Calculated properties

Compound	Space group	System	measured	Theory	Remark	Computed band gap [eV]
CrNiB	Pnma	nonmagnetic calculation	-	DFT (r2SCAN)	-	0.00
pyrochlore Lu2Ti2O7	Fd-3m	-	-	r²SCAN+U	-	3.20
Ag18ScIn8Al9O36	P-3m1	-	-	r²SCANh	-	2.10
LiCa2FeN2	P4_2/mnm	-	-	hybrid DFT (HSE06)	-	1.75
Rb2SbBr5	I4mm	-	-	hybrid DFT (HSE06)	-	3.41
Ba24MnZr5O36	P-3	-	-	hybrid DFT (HSE06)	-	3.78
Tm2CuGe2O8	Cm	-	-	hybrid DFT (HSE06)	4f levels left out	4.17
Zn2Mo3O8	P63mc	-	band gap = 1.75 eV (polar hexagonal A2Mo3O8 (kamiokite type), single crystal, optical transmittance)	QSGW	-	3.48
Cu2HgSiTeS3	Cm	-	-	hybrid DFT (HSE06)	-	1.24
Ba2GeSb4S10	P4_2/mbc	-	-	r²SCAN+rVV10	-	1.41
LuBi7Ti16O44	P1	-	-	r²SCANh	-	3.45
Y5Si3N9	Cmce	-	-	hybrid DFT (HSE06)	-	3.02
CdInAsTe	R3m	-	-	hybrid DFT (HSE06)	-	0.32
Gd3CuO6	Ia-3	-	-	hybrid DFT (HSE06)	-	1.46
CaBiMgTaO6	Pc	-	-	hybrid DFT (HSE06)	-	4.37
TlAgV2O6	C2/c	-	-	hybrid DFT (HSE06)	-	3.90
La12VSb3O28	C2/m	nonmagnetic calculation	-	r²SCANh	-	3.11
C4H10ONBr	P2_1/c	-	-	hybrid DFT (HSE06)	-	6.19
MgCdO2	I-42d	-	-	hybrid DFT (HSE06)	-	2.65
MnSi15(CN2)8N16	P1	-	-	hybrid DFT (HSE06)	-	1.99
La4Se7S	P1	-	-	G0W0 with spin-orbit coupling	-	0.75
ZrPd2	I4/mmm	-	-	DFT (r2SCAN)	-	0.00
Ti5N4	I4/m	nonmagnetic calculation	-	DFT (r2SCAN)	-	0.00
Ti3Ga3C5	P6_3/mmc	-	-	DFT (r2SCAN)	-	0.00